At the G₀W₀@r²SCAN level, tetragonal Zn<sub>3</sub>P<sub>2</sub>S<sub>8</sub> (P-4n2, tetragonal) shows a quasi-particle gap from single-shot GW of 4.04 eV. In experiments on it, the band gap is 3.12 eV (optical).
At the G₀W₀@r²SCAN level, monoclinic SbS<sub>2</sub> (C2/m, monoclinic) shows a quasi-particle gap from single-shot GW of 1.64 eV.
At the G₀W₀@r²SCAN level, AgMgGaTe3 (C2221) shows a quasi-particle gap from single-shot GW of 2.00 eV.
At the G₀W₀@r²SCAN level, orthorhombic BeSiN2 (Pna21) (atoms: as cut) shows a quasi-particle gap from single-shot GW of 7.40 eV.
According to G₀W₀@r²SCAN, monoclinic Ga<sub>2</sub>Si<sub>2</sub>O<sub>7</sub> (P2<sub>1</sub>/c, monoclinic) has a quasi-particle gap from single-shot GW of 7.11 eV.
At the G₀W₀@r²SCAN level, LiGaSe2 (Pna21) (atoms: as cut) shows a quasi-particle gap from single-shot GW of 3.83 eV. In experiments on it, the band gap is 3.57 eV.
According to G₀W₀@r²SCAN, orthorhombic Li<sub>2</sub>Tl<sub>2</sub>GeTe<sub>4</sub> (Fmm2, orthorhombic) has a quasi-particle gap from single-shot GW of 1.31 eV.
At the G₀W₀@r²SCAN level, huntite-type YAl<sub>3</sub>(BO<sub>3</sub>)<sub>4</sub> shows a quasi-particle gap from single-shot GW of 8.91 eV. In the lab, it shows an optical gap of 7.5 eV (ultraviolet transmission cutoff).
At the G₀W₀@r²SCAN level, tetragonal ordered BeGe<sub>0.5</sub>Si<sub>0.5</sub>P<sub>2</sub> (I-4, tetragonal) shows a quasi-particle gap from single-shot GW of 1.79 eV.
At the G₀W₀@r²SCAN level, orthorhombic BaSi<sub>6</sub>N<sub>8</sub> (Imm2, orthorhombic) shows a quasi-particle gap from single-shot GW of 5.23 eV.
At the G₀W₀@r²SCAN level, hexagonal Pr<sub>3</sub>NbO<sub>4</sub>Br<sub>6</sub> (P6<sub>3</sub>/m, hexagonal) (remark: 4f levels left out) shows a quasi-particle gap from single-shot GW of 4.54 eV.
At the G₀W₀@r²SCAN level, monoclinic Sc<sub>2</sub>Ti<sub>3</sub>O<sub>9</sub> (C2/m, monoclinic) shows a quasi-particle gap from single-shot GW of 3.18 eV.